FeVO$_4$ (iron vanadate) (I$\bar{4}$m2), neutral Fe on the vanadium site, 24-atom simulation cell | HSE | theoretical energy gap between occupied and unoccupied states: 2.090 eV | net μ$_{spin}$ per cell: 3 Bohr magnetons | max. atomic spin moment m$_s$: 3.847 Bohr magnetons
Ta2Nb4MoC7 (R-3m), B substituting for C (site 2 of 4), 4.76% B | SOGGA | density of states N(E) averaged over approximately E$_F$ ± 0.4 eV: 0.389 states/eV per atom
AgCdAlTe3 (Cm), Sn substituting for Al, 1 in 6 | r²SCAN | lattice parameter a: 14.92 Å | lattice parameter b: 4.544 Å | c: 6.445 Å | doped-site bond distance d$_{avg}$, averaged over the 4 nearest neighbours: 2.914 Å | change in average atomic volume: 1.825 %
TiTa$_2$Mo (Immm) | PET-MAD-S 1.6 (machine-learned potential) | formation energy per atom: -0.1 eV per atom
LiLuSTe(11$\bar{2}$0) (P3m1), 10.2-Å-thick slab | GGA-PBEsol | IP: 5.0 eV
CaHI (P4/nmm), sheet, 2 layers | HSE06+D3 | thickness between the outermost atoms: 14.67 Å | average interlayer spacing: 9.045 Å
Cd$_3$HgZn$_6$S$_{10}$ (Pm) | GGA-PBEsol | conduction-band effective mass: 0.13 m_e
Ba$_3$In$_2$O$_6$ (I4/mmm) | r²SCAN | atomic volume: 17 Å^3/atom; vs lab value: volume 17.33 Å³/atom (diffraction)
Ti$_4$PbSiN$_2$ (P2/m) | r²SCAN (remark: doubtful: the cells may differ in a second way, such as a distortion that only some of them made, so their differences needn't come from the stated change) | average distance d$_{avg}$ from Pb to the 12 nearest atoms: 3.008 Å | average distance d$_{avg}$ from Si to the 12 nearest atoms: 2.980 Å
Y$_2$WO$_6$ (yttrium oxytungstate) (P4$_2$/mnm), Nb replacing W, on 1 of 4 sublattice sites | r²SCAN (remark: doubtful: the moment doesn't fit the electron count, so bands are partly filled on this k-mesh) | net μ$_{spin}$ per cell: 0.880 Bohr magnetons | max. atomic spin moment m$_s$: 0.139 Bohr magnetons
MgIn$_2$GeO$_6$ (R3), neutral In vacancy (site 2 of 2), 40-atom simulation cell | r²SCAN | net μ$_{spin}$ per cell: 3 Bohr magnetons | max. atomic spin moment m$_s$: 0.656 Bohr magnetons
D019 WIr3 (P63/mmc) | r2SCAN+D3(BJ)-ATM | formation energy per atom: -0.4 eV per atom
Sr$_2$CoPtO$_6$(100) (I4/m), 5.2-Å-thick slab | LDA | magnetization M: 0.3 μB per atom
CuZn$_3$Ga(010) (Cmcm), 11.5-Å-thick slab | optPBE-vdW (remark: doubtful) | density of states N(E) averaged over approximately E$_F$ ± 0.2 eV: 0.339 states/eV per atom
LaAuCuGa$_2$ (Cmme), Zn replacing Au, on 1 of 6 sublattice sites | MACE-MPA-0 (machine-learned potential) | ΔE$_{sub}$: 0.3 eV
NbPd2Al3 (P4/mmm), (101) surface, 5.6 Å film | LDA (remark: doubtful: it includes the strain energy of another functional's geometry) | specific surface energy: 2.1 J/m²